We ran r2SCAN+rVV10 on the (02-21) surface plane of CsHgBr3 (#152) and found that its surface energy per unit area is 0.22 J/m².
We ran r²SCAN on Hf2CoIn (#225) and found that its volume is 18.8 Å³ per atom.
When dolomite-type SrSn(BO3)2 is calculated with DD-r2SCANH with spin-orbit coupling, the theoretical energy gap is 7.74 eV.
When 2H-SnS2 (temperature: 600, bands: hse06, carriers: holes, doping: 19) is calculated with strained cells' levels (r2SCAN, without spin-orbit coupling), the deformation potential constant for holes is 2.7 eV.
We ran r²SCAN on Ba2Sc2O5 (#55) (temperature: 300, carriers: electrons, doping: 19) and found that its ratio of the maximum n-type power factor along the best axis to the worst-axis power factor at the same carrier concentration (AMSET, 300 K) is 7.0, its zT_max (n-type, 300 K, assumed κ_lat) is 0.10, its deformation potential constant E_1 for electrons is 2.3 eV, its electronic contribution to the dielectric constant as entered in AMSET is 4.1, its static relative permittivity supplied to AMSET is 17.7 and its effective polar-optical-phonon (POP) energy is 56 meV.
We ran strained cells' stresses (r2SCAN+rVV10) on ZnAlPS (#160) and found that its longitudinal elastic constant supplied to AMSET is 143 GPa.
When MgTi(BO3)2 (#148) is calculated with r²SCAN, the theoretical energy gap is 3.34 eV.
We ran r²SCAN on In (#139) and found that its spread of the SC gap Δ(k) over the FS (r2SCAN, incl. any SOC correction) is 36 %, its clean-limit λ_L (r2SCAN, SOC-corrected where applicable) is 27 nm, its clean-limit coherence length (r2SCAN, with any SOC correction) is 230 nm, its electron–phonon coupling constant times mean square phonon energy is 52.3 meV² and its logarithmic average phonon frequency ω_log in r2SCAN, including any spin-orbit correction is 5.0 meV.
We ran r2SCAN+U on ZnMnTeO6 (#163) and found that its ΔE_f is -1.53 eV/atom.
When CaCu2SiSeS3 (#8) is calculated with r²SCAN, the volumetric mass density is 3.78 g/cm³, the energy above the convex hull of competing phases is 48 meV atom⁻¹ and the cohesive energy E_c is 4.19 eV/atom.
We ran Meep, on r2SCAN+rVV10 on HoTi6Sn4 (#166) and found that its WGP extinction ratio at 365 nm is 27.8 dB and its wire-grid transmittance T at λ = 365 nm is 65 %.
We ran r²SCAN on HfTa2AlC2 (#194) and found that its volume is 13.7 Å³ per atom.
When ZnSnAsP (#24) is calculated with Boltzmann equation in the hybrid HSE06, the wave-like tunneling fraction of κ_L at 300 K from the Boltzmann transport equation with HSE06 is 0.00 %, the κ_L,max/κ_L,min at 300 K (HSE06, BTE) is 1.07, the phonon thermal conductivity κ_ph in the direction where it is lowest, from the Boltzmann equation with HSE06 at 300 K is 21.95 W m-1 K-1, the avg. phonon linewidth/frequency (300 K, BTE, HSE06) is 0.80 % and the average lattice thermal conductivity at 300 K (HSE06) is 22.46 W m-1 K-1. In experiments on ZnSnAsP (alloy, I-42d), the thermal conductivity is 2.3 W/(m K) (300 K, flash thermal diffusivity).
We ran GGA-PBEsol on LuSnSbO6 (#149) and found that its volume is 12.7 Å³ per atom.
We ran r²SCAN on La3Pt4 (#148) and found that its bulk modulus is 98 GPa.
We ran r2SCAN+rVV10 on Cu2TeSe3 (#9) and found that its volume is 22.7 Å³ per atom.
When spinel Ni2GeO4 is calculated with r2SCAN+U+rVV10, the volume is 9.9 Å³ per atom.
When Sr2Ni3Ge5 (#72) is calculated with r²SCAN, the volumetric mass density is 6.65 g/cm³, the energy above the convex hull of competing phases is 17 meV atom⁻¹, the cohesive energy E_c is 4.17 eV/atom and the electronic DOS g(E_F) is 0.36 per eV per atom.
When Li2SrAg2 (I4/mmm) is calculated with r²SCAN, the theoretical energy gap is 0.00 eV.
When SrZn2Sn2 (#11) is calculated with r²SCAN, the width of the hyperbolic energy window is 0.42 eV, the chroma √(a*² + b*²) is 4, the lightness L* is 79, the a* is -2, the b* component in CIE L*a*b* color space is -4 and the smallest principal plasma frequency ħω_p is 1.60 eV.
When monoclinic FePO4 is calculated with r2SCAN+U, the G is 31 GPa and the E-modulus is 79 GPa.
We ran r²SCAN on Nd3GdAl4O12 (#6) (remark: 4f moments left out; the magnetic order is undecided) and found that its maximum local moment m_max is 6.88 μ_B, its saturation magnetic polarisation J_s is 0.39 T and its energy of the lowest non-ferromagnetic order relative to the ferromagnetic state is 0.0 meV per magnetic atom.
When SrLaMnNbO6 (#4) is calculated with r²SCAN, the net magnetization is 0.00 μB/atom.
When the (110) surface plane of Hf2Pd3Hg (#99) is calculated with r²SCAN, the electron work function is 4.43 eV.
When MgAlCrS4 (#62) is calculated with r²SCAN (remark: with a line 84% as strong at 451 cm⁻¹), the frequency of the most intense infrared-active mode is 486 1/cm.
We ran r2SCAN+rVV10 on NiPdTe (#62) and found that its ω_p,a is 3.13 eV, its plasma frequency along the b axis is 4.35 eV, its ω_p,c is 3.13 eV and its largest principal plasma frequency is 4.35 eV.
When Hf3Co2In3 (#189) is calculated with Meep, on r2SCAN, the WGP extinction ratio at 365 nm is 32.8 dB and the wire-grid transmittance T at λ = 365 nm is 65 %.
When the (021) surface of Gd3YV4O16 (C222) is calculated with r2SCAN+U, the surface energy per unit area is 0.78 J/m².
When CuNiS2 (#36) is calculated with r2SCAN+rVV10, the ΔE_f is -0.37 eV/atom.
When Cr3Si-type Ti3Pt is calculated with r2SCAN, from the Fermi surface, the average plasma frequency is 3.15 eV.
When BeGeN2 (#33) is calculated with G0W0@r2SCAN (with r2SCAN's spin-orbit coupling added), the theoretical E_g^dir (G0W0+SOC) is 5.60 eV and the theoretical offset of the smallest direct gap above the band gap in G0W0 with SOC is 0.00 eV.
When chalcopyrite BeSnP2 (temperature: 600, bands: hse06, carriers: holes, doping: 19) is calculated with r2SCAN's bands fitted to HSE06's (with spin-orbit coupling), the energy gap E_g of the band structure used, at the HSE06+SOC level is 1.58 eV.